Si2CGe in Fmm2, -0.8% uniaxial strain along [001] / r²SCAN / longest distance from Si to its first shell of neighbours: 1.923 Å / mean transverse strain: 0.187 %
NaLi2BiBr6 (sodium lithium bismuth bromide) in R-3, +0.75% biaxial strain in the (0001) plane / r²SCAN / strain normal to the (0001) plane: -0.647 %
Mg2PbSiP4 in I-4 / PET-OMat-S (machine-learned potential) / lowest optical phonon at the zone centre (negative if imaginary): 89.89 cm⁻¹
intermetallic In2SnBi2 in C2/m / rev-vdW-DF2 (remark: without LO-TO splitting) / top optical phonon: 102 cm-1
intermetallic W3Ru in Immm / r²SCAN / density: 17.56 g/cm³ / mean distance to the nearest neighbour: 2.669 Å / lattice constant a: 3.125 Å / lattice constant b: 4.470 Å / lattice constant c: 8.837 Å / mean distance from the W site to its 8 nearest neighbours: 2.708 Å
YInSSe in R3m / HSE06 / calculated smallest direct gap: 2.441 eV
RbTaO3 in R-3, on the lattice of KTaO3 / PBEsol (remark: without LO-TO splitting) / top optical phonon: 796 cm-1
HgZnS2 in Pna21, -1% biaxial strain in the (001) plane / PET-MAD-S 1.6 (machine-learned potential) / energy relative to the unstrained cell: 1.569 meV/atom / mean in-plane stress, positive in tension: -1.131 GPa
CuAu-ordered copper aluminum diselenide / r2SCAN+rVV10 / volume: 21 Å³/atom; vs experiment: CuAlSe2 (I-42d): volume = 21.54 Å³/atom (diffraction)
ZnSiAs2 in R3m, +1% biaxial strain in the (11-20) plane / PET-MAD-S 1.6 (machine-learned potential) / energy relative to the unstrained cell: 1.788 meV/atom / mean in-plane stress, positive in tension: 1.291 GPa
Ge4SSeTe2 in R3m, at 6 GPa / TASK / calculated smallest direct gap: 0.171 eV
zinc-blende Si0.5Ge0.5 in F-43m, +1.2% biaxial strain in the (110) plane / TPSSh / calculated smallest direct gap: 2.374 eV / energy relative to the unstrained cell: -0.575 meV/atom / mean in-plane stress, positive in tension: 2.349 GPa
Sc5N4 (scandium nitride) in R-3m / HSE06+D3(BJ) / density of states within about 0.2 eV of the Fermi level: 0.283 states/eV per atom
Li2ThGeSe2S2 in P2/m / r²SCAN / volume: 22 Å³/atom
CaLa2Te3 (calcium lanthanum telluride) in P-3m1 / rMS-RPBEl / volume: 34 Å³/atom
Cs2CoClF5 in I4mm / r²SCAN (remark: doubtful: the run may have ended in a false, metastable or unconverged electronic or spin state) / hole mass (harmonic mean over directions): 2.410 m_e / highest zone-centre vibration of the computed cell: 528.9 cm⁻¹ / largest spin moment on one atom: 3.396 μB